1. face-centered cubic rhenium: PET-MAD-S 1.6 (machine-learned potential) polycrystalline longitudinal sound velocity 5.131 km/s, polycrystalline transverse sound velocity 3.027 km/s, θ_D from the mean sound velocity 407.4 K [measured: Re (P63/mmc): longitudinal speed of sound = 5.3 km/s, transverse speed of sound = 2.89 km/s (polycrystal); Re (hcp, P63/mmc): Debye temperature = 430 K]
2. L12 Fe3Ni in Pm-3m: MACE-MPA-0 (machine-learned potential) polycrystalline longitudinal sound velocity 4.882 km/s, polycrystalline transverse sound velocity 2.391 km/s, θ_D from the mean sound velocity 353.4 K
3. silver in Fm-3m: GFN1-xTB (tight binding) polycrystalline longitudinal sound velocity 3.902 km/s, polycrystalline transverse sound velocity 1.586 km/s, θ_D from the mean sound velocity 200.6 K [measured: longitudinal speed of sound = 3.8 km/s, transverse speed of sound = 1590 m/s (from measured elastic properties), Debye temperature = 220 K (approximate, rounded value)]
4. NbPt3 in Pm-3m: MACE-MPA-0 (machine-learned potential) polycrystalline longitudinal sound velocity 4.344 km/s, polycrystalline transverse sound velocity 2.072 km/s, θ_D from the mean sound velocity 275.4 K
5. CSi7 in P-4m2: GGA-PBE (remark: doubtful: the k-mesh, or the interpolation on it, may be too coarse) polycrystalline longitudinal sound velocity 8.437 km/s, polycrystalline transverse sound velocity 4.748 km/s, θ_D from the mean sound velocity 604.5 K
6. GaAlPSb in Pmm2: r²SCAN polycrystalline longitudinal sound velocity 5.418 km/s, polycrystalline transverse sound velocity 3.144 km/s, θ_D from the mean sound velocity 357.6 K
7. beta-mercury sulfide in F-43m: r2SCAN+rVV10 polycrystalline longitudinal sound velocity 3.253 km/s, polycrystalline transverse sound velocity 1.333 km/s, θ_D from the mean sound velocity 152.0 K [measured: HgS (cinnabar, P3121): longitudinal speed of sound = 2.4 km/s, transverse speed of sound = 1.27 km/s; HgS (phase not stated): Debye temperature = 152 K (calorimetric, extrapolated to 0 K)]
8. LiAg7 in Fm-3m, on the lattice of LiPt7: GFN1-xTB (tight binding) polycrystalline longitudinal sound velocity 5.393 km/s, polycrystalline transverse sound velocity 2.285 km/s, θ_D from the mean sound velocity 307.6 K
9. Li2TlPb in Fm-3m: r²SCAN polycrystalline longitudinal sound velocity 2.437 km/s, polycrystalline transverse sound velocity 1.191 km/s, θ_D from the mean sound velocity 143.5 K
10. Pd in Fm-3m: GFN1-xTB (tight binding) polycrystalline longitudinal sound velocity 3.791 km/s, polycrystalline transverse sound velocity 0.856 km/s, θ_D from the mean sound velocity 116.0 K [measured: longitudinal speed of sound = 4.57 km/s (ultrasonic), transverse speed of sound = 1900 m/s (fcc), Debye temperature = 271 K (calorimetric, low-temperature limit)]
11. Ge3As4 in P-43m: LDA polycrystalline longitudinal sound velocity 4.255 km/s, polycrystalline transverse sound velocity 2.390 km/s, θ_D from the mean sound velocity 278.5 K
12. PtAu in P-6m2: GGA-PBEsol polycrystalline longitudinal sound velocity 3.848 km/s, polycrystalline transverse sound velocity 1.655 km/s, θ_D from the mean sound velocity 221.0 K
13. L12 PtNi3: PET-OMat-S (machine-learned potential) polycrystalline longitudinal sound velocity 5.058 km/s, polycrystalline transverse sound velocity 2.645 km/s, θ_D from the mean sound velocity 383.6 K
14. thorium monosilicide in P63/mmc, initialized in the NiAs-type phase: GGA-PBEsol polycrystalline longitudinal sound velocity 3.763 km/s, polycrystalline transverse sound velocity 1.796 km/s, θ_D from the mean sound velocity 199.9 K
15. MoOs2Al in Fm-3m: MACE-MPA-0 (machine-learned potential) polycrystalline longitudinal sound velocity 5.733 km/s, polycrystalline transverse sound velocity 2.468 km/s, θ_D from the mean sound velocity 342.8 K
16. CoPtAl in F-43m: SevenNet-0 (machine-learned potential) polycrystalline longitudinal sound velocity 4.000 km/s, polycrystalline transverse sound velocity 1.134 km/s, θ_D from the mean sound velocity 149.8 K
17. elpasolite cesium sodium lanthanum chloride: PET-MAD-S 1.6 (machine-learned potential) polycrystalline longitudinal sound velocity 3.220 km/s, polycrystalline transverse sound velocity 1.792 km/s, θ_D from the mean sound velocity 185.0 K
18. HfOS in P213: MACE-MPA-0 (machine-learned potential) polycrystalline longitudinal sound velocity 5.131 km/s, polycrystalline transverse sound velocity 2.708 km/s, θ_D from the mean sound velocity 363.1 K
19. rock-salt YS in Fm-3m: PET-OMAD-S (machine-learned potential) polycrystalline longitudinal sound velocity 5.519 km/s, polycrystalline transverse sound velocity 2.870 km/s, θ_D from the mean sound velocity 350.5 K [measured: longitudinal speed of sound = 5.79 km/s (from the elastic constants, on a single crystal), transverse speed of sound = 3.18 km/s (from the elastic constants, on a single crystal), Debye temperature = 387 K (NaCl structure, from elastic constants)]
20. niobium nitride in Fm-3m, lattice parameters set to ZrN values: SevenNet-l3i5 (machine-learned potential) polycrystalline longitudinal sound velocity 6.216 km/s, polycrystalline transverse sound velocity 2.551 km/s, θ_D from the mean sound velocity 372.5 K [measured: unstrained NbN (Fm-3m): Debye temperature = 363 K (calorimetric, heat capacity); unstrained NbN (hexagonal epsilon-NbN, P63/mmc): longitudinal speed of sound = 8.77 km/s (ceramic, 300 K, ultrasonic interferometry), transverse speed of sound = 4.91 km/s (ceramic, 300 K, ultrasonic interferometry)]
21. Lu4PN3 in Pm-3m: GGA-PBEsol (remark: doubtful) polycrystalline longitudinal sound velocity 5.178 km/s, polycrystalline transverse sound velocity 3.254 km/s, θ_D from the mean sound velocity 434.0 K
22. cubic magnesium silicide: SevenNet-0 (machine-learned potential) polycrystalline longitudinal sound velocity 6.475 km/s, polycrystalline transverse sound velocity 3.315 km/s, θ_D from the mean sound velocity 397.8 K [measured: Debye temperature = 450 K (300 K)]
23. cubic copper(I) selenide: PET-OMat-S (machine-learned potential) polycrystalline longitudinal sound velocity 3.618 km/s, polycrystalline transverse sound velocity 0.942 km/s, θ_D from the mean sound velocity 125.8 K [measured: Debye temperature = 235 K (α)]
24. Lu4Bi3P in Pm-3m: revTPSS (remark: doubtful) polycrystalline longitudinal sound velocity 3.466 km/s, polycrystalline transverse sound velocity 2.038 km/s, θ_D from the mean sound velocity 223.8 K
25. AuGaAl in F-43m, lattice parameters set to CuGaAl values: SevenNet-l3i5 (machine-learned potential) polycrystalline longitudinal sound velocity 4.530 km/s, polycrystalline transverse sound velocity 1.249 km/s, θ_D from the mean sound velocity 167.5 K
26. BaPtBi in P213: GGA-PBE polycrystalline longitudinal sound velocity 2.610 km/s, polycrystalline transverse sound velocity 1.164 km/s, θ_D from the mean sound velocity 120.8 K
27. In5AlP4As2 in Cm: GGA-PBEsol polycrystalline longitudinal sound velocity 4.775 km/s, polycrystalline transverse sound velocity 2.599 km/s, θ_D from the mean sound velocity 293.9 K
28. wurtzite aluminum phosphide: r²SCAN polycrystalline longitudinal sound velocity 8.215 km/s, polycrystalline transverse sound velocity 4.643 km/s, θ_D from the mean sound velocity 561.8 K [measured: AlP (F-43m): Debye temperature = 687 K (300 K)]
29. cubic gallium antimonide, lattice parameters set to AlSb values: PET-MAD-S 1.6 (machine-learned potential) polycrystalline longitudinal sound velocity 3.874 km/s, polycrystalline transverse sound velocity 2.281 km/s, θ_D from the mean sound velocity 243.4 K [measured: unstrained GaSb (F-43m): longitudinal speed of sound = 4.26 km/s (298 K), transverse speed of sound = 2.52 km/s, Debye temperature = 266 K (referred to 0 K)]
30. antiperovskite Sr3PbO in Pm-3m: MACE-MPA-0 (machine-learned potential) polycrystalline longitudinal sound velocity 3.938 km/s, polycrystalline transverse sound velocity 2.415 km/s, θ_D from the mean sound velocity 261.4 K
31. rock-salt LaN in Fm-3m: GGA-PBE polycrystalline longitudinal sound velocity 5.574 km/s, polycrystalline transverse sound velocity 3.137 km/s, θ_D from the mean sound velocity 391.6 K [measured: Debye temperature = 300 K (calorimetric)]
32. rock salt cadmium sulfide: GGA-PBEsol polycrystalline longitudinal sound velocity 4.724 km/s, polycrystalline transverse sound velocity 2.506 km/s, θ_D from the mean sound velocity 309.3 K [measured: CdS (P63mc): longitudinal speed of sound = 4.47 km/s; CdS (hexagonal, P63mc): Debye temperature = 215 K; CdS (hexagonal, point group 6mm, P63mc): transverse speed of sound = 1.8 km/s (single crystal, shear mode)]